## MgCr₂O₆ (Amm2)
r2SCAN+U results
remark: without LO-TO splitting
ω_max(Γ): 1088 cm⁻¹

## MgCo3MnO8 (C2)
r2SCAN+U results
remark: without LO-TO splitting
ω_max(Γ): 655 cm⁻¹

## SrCaCr₂O₈ (I4̄m2)
r²SCAN results
remark: without LO-TO splitting
ω_max(Γ): 943 cm⁻¹

## Mg₂PdO₄ (Imma)
r²SCAN results
remark: without LO-TO splitting
ω_max(Γ): 652 cm⁻¹

## La₃Ta₂N₆ (I4/mmm)
r²SCAN results
remark: without LO-TO splitting
ω_max(Γ): 715 cm⁻¹

## manganese molybdate (MnMoO₄) (I4̄)
r2SCAN+U+rVV10 results
remark: without LO-TO splitting
ω_max(Γ): 970 cm⁻¹
experiment: MnMoO4 (C2/m): highest zone-centre phonon = 944 cm⁻¹ (powder, Raman spectroscopy)

## zinc hypophosphite (Zn(H₂PO₂)₂) (Pmma)
r2SCAN+rVV10 results
remark: without LO-TO splitting
ω_max(Γ): 2457 cm⁻¹

## Ca₄As₂S (I4̄2d)
r²SCAN results
remark: without LO-TO splitting
ω_max(Γ): 255 cm⁻¹

## Ba₂TiO₃(TeO₃) (R3)
r²SCAN results
remark: without LO-TO splitting
ω_max(Γ): 782 cm⁻¹

## lithium peroxide (Li₂O₂) (P6̄2m)
r²SCAN results
remark: without LO-TO splitting
ω_max(Γ): 895 cm⁻¹
experiment: Li2O2 (P63/mmc): highest zone-centre phonon = 790 cm⁻¹ (powder, Raman)

## BiMgRuO₆ (P3̄1c)
r²SCAN results
remark: without LO-TO splitting
ω_max(Γ): 665 cm⁻¹

## WO(PO₄) (P2₁2₁2₁)
r2SCAN+U results
remark: without LO-TO splitting
ω_max(Γ): 1242 cm⁻¹

## Ba₄SrHf₅O₁₅ (R3̄m)
r²SCAN results
remark: has imaginary modes; without LO-TO splitting
ω_max(Γ): 825 cm⁻¹

## CsRb3Mg2Pb2 (Pm)
r²SCAN results
remark: without LO-TO splitting
ω_max(Γ): 282 cm⁻¹

## Cs₂K₂TeO₅ (P4₂/mnm)
r²SCAN results
remark: without LO-TO splitting
ω_max(Γ): 705 cm⁻¹

## Ca₂Pd₃O₈ (C2/m)
r²SCAN results
remark: without LO-TO splitting
ω_max(Γ): 638 cm⁻¹

## Ag₂MgSnSe₄ (I4̄2m)
r2SCAN+rVV10 results
remark: without LO-TO splitting
ω_max(Γ): 287 cm⁻¹

## ReO₃Cl (P2₁/c)
r2SCAN+rVV10 results
remark: without LO-TO splitting
ω_max(Γ): 1045 cm⁻¹

## SrMgCr(PO₄)₂ (P1̄)
r2SCAN+U results
remark: without LO-TO splitting
ω_max(Γ): 1153 cm⁻¹

## CdC4N2H4Cl2 (C2/m)
r2SCAN+rVV10 results
remark: without LO-TO splitting
ω_max(Γ): 3195 cm⁻¹

## Rb₂Pd(NO₂)₂Cl₂ (Cmce)
r²SCAN results
remark: has imaginary modes; without LO-TO splitting
ω_max(Γ): 1415 cm⁻¹

## Cs2Al2Sb2O7 (P-3m1)
r²SCAN results
remark: without LO-TO splitting
ω_max(Γ): 1018 cm⁻¹

## KCa₂(HPO₄)(H₂PO₄)₃·2H₂O (P1)
r²SCAN results
remark: without LO-TO splitting
ω_max(Γ): 3621 cm⁻¹

## Ru₂SbAs₃ (Pm)
r²SCAN results
remark: without LO-TO splitting
ω_max(Γ): 296 cm⁻¹